Calculated properties

Pb5SSeTe3 (space group R3m) | PBEsol | theoretical band gap 0.40 eV
Cu2 S2 Te1 Ti1 (space group Imm2) | PBEsol | energy of formation -0.54 eV per atom
La2S2HF (space group P-6m2), on the lattice of La2Se2HF | HSE06 | elastic Debye temperature 332.9 K
As3 B1 In4 Sb2 (space group Cm) | optB88-vdW (remark: doubtful: it includes the strain energy of another functional's geometry) | energy of formation -0.02 eV per atom
RbBrCl2 (space group R-3m) | HSE06 | theoretical band gap 3.77 eV
PbCd2ZnSe4 (space group P1) | SCAN | hole mass (harmonic mean over directions) 0.732 m_e
KTaO3 (space group Cmmm) | r²SCAN | volume 13.4 Å³ per atom [measured: KTaO3 (Pm-3m): volume 12.69 Å³/atom (298 K, diffraction)]
Ag2 Rb2 Se4 Zr1 (space group C222), under 1 GPa pressure | HSE06 | longest distance from Se to its first shell of neighbours 2.677 Å | change in volume -4.364 %